DFT results

Compound & Space group & System & experimental value & Method & Remark & Result \\
\hline
rock-salt OZn & Fm$\bar{3}$m & +1.5% strain applied along the [001] axis & unstrained OZn (rock salt, Fm-3m): density = 6.91 g/cm³ & HSE06 & - & density 6.893 g/cm³; mean distance to the nearest neighbour 2.126 Å; shortest distance from O to its first shell of neighbours 2.126 Å; longest distance from O to its first shell of neighbours 2.169 Å; mean transverse strain -0.534 % \\
Ag$_{2}$I$_{6}$Mn & Fm$\bar{3}$m & - & - & PBEsol+DMFT & - & largest lasting moment of a d shell in the paramagnet 3.681 μB; largest instantaneous moment of a d shell 3.857 μB \\
GdCuSi & P63/mmc & - & GdCuSi (AlB2 type, P6/mmm): saturation moment per atom = 2.3 μB & r²SCAN & - & net magnetic moment 2.37 μB per atom \\
Sn2Ta2O7 & C2/m & +3% biaxial strain in the (001) plane & - & PBEsol & - & mean electron effective mass 1.05 electron masses \\
CoFe$_{3}$Mn$_{2}$ & C2/m & - & - & PBEsol+DMFT & - & largest lasting moment of a d shell in the paramagnet 0.933 μB; largest instantaneous moment of a d shell 2.264 μB; mass enhancement of the quasiparticles 2.010 \\
AlLaO$_{3}$ & Pm$\bar{3}$m & same cell size and shape as LaGaO$_{3}$ & - & r²SCAN & - & median energy of the optical transitions 8.820 eV \\
Cd3Zn8 & C2/m & - & - & PET-OMat-S (machine-learned potential) & - & volume 17.7 Å³ per atom \\
ordered WTe$_{1.75}$S$_{0.25}$ & Pm & -0.75% (001) biaxial strain & - & rVV10 & - & calculated band gap 0.00 eV \\
ordered InSe$_{0.5}$S$_{0.5}$ & P$\bar{3}$m1 & - & - & r2SCAN+D3(BJ) & - & calculated smallest direct gap 1.060 eV \\
Lu$_{4}$O$_{12}$RhSc$_{2}$ & P1 & - & - & HSE06 & doubtful: it includes the strain energy of another functional's geometry & formation energy -2.96 eV per atom \\
rhombohedral Cr$_{2}$Se$_{3}$ & R$\bar{3}$ & - & a = 6.25, c = 17.28 Å (diffraction); Cr2Se3 (M (monoclinic, I2/m), C2/m): density = 5.84 g/cm³ (X-ray density) & PBEsol & - & lattice constant a 6.239 Å; lattice constant c 17.19 Å; density 5.861 g/cm³; mean distance to the nearest neighbour 2.482 Å; shortest distance from Se to its first shell of neighbours 2.477 Å; longest distance from Se to its first shell of neighbours 2.548 Å \\
AgCo$_{2}$Sn$_{4}$ & R$\bar{3}$m & - & - & OFR2 & - & calculated band gap 0.00 eV \\
Xe & Im$\bar{3}$m & pressure: 2 GPa & - & TASK & - & mean electron effective mass 0.52 electron masses \\
AgInTe$_{2}$ & I$\bar{4}$2d & +1% equibiaxial strain in (100), other strain components zero & - & r²SCAN & - & energy relative to the unstrained cell 1.809 meV/atom; mean in-plane stress, positive in tension 0.860 GPa \\
IrCu4Al7 & Cmm2 & at 16 GPa & - & SCAN & - & density of states within about 0.4 eV of the Fermi level 0.283 states/eV per atom \\
Mo3Si5C8 & P3m1 & - & - & MACE-MPA-0 (machine-learned potential) & - & formation energy 0.05 eV per atom \\
Br$_{3}$C$_{6}$F$_{3}$ & C2/c & - & - & rev-vdW-DF2 & - & mean electron effective mass 0.68 electron masses \\
ScAs & P63/mmc & - & - & OFR2 & - & density of states within about 0.2 eV of the Fermi level 0.156 states/eV per atom; mean Fermi velocity 4.726 10⁵ m/s \\
MoSe$_{4}$V & Cm & - & - & optB88-vdW & - & density of states within about 0.2 eV of the Fermi level 0.634 states/eV per atom \\
Ir4Cd3Si & I4/mmm & - & - & PBEsol & without LO-TO splitting & highest zone-center phonon frequency 264 cm⁻¹ \\
Ag6PNbS8 & P-4m2 & - & - & r²SCAN & - & formation energy -0.36 eV per atom \\
3R-MoSe2 & R3m & -2% uniaxial strain along [0001] & MoSe2 (P63/mmc): electron mass = 0.8 m_e (monolayer) & LAK & - & mean electron effective mass 0.58 electron masses \\
C$_{7}$H$_{5}$NS$_{5}$ & P$\bar{1}$ & - & - & rVV10 & doubtful: the cells may differ in a second way, such as a distortion that only some of them made, so their differences needn't come from the stated change & mean electron effective mass 1.24 electron masses \\
ordered MgZr$_{0.5}$Ti$_{0.5}$O$_{3}$ & R3 & +2% (11$\bar{2}$0) biaxial strain & - & r²SCAN & - & volume 11.1 Å³ per atom \\